Simulation summary

crystal	space group	system	theory	V/N [Å³ per atom]	expt.
hcp aluminium	P6<sub>3</sub>/mmc	-	LDA	16	Al (Fm-3m): volume = 16.60 Å³/atom (diffraction)
Na<sub>2</sub>LiTaS<sub>4</sub>	P-42m	-2% uniaxial strain along [100]	PET-OMat-S+D3(BJ) (machine-learned potential)	33	-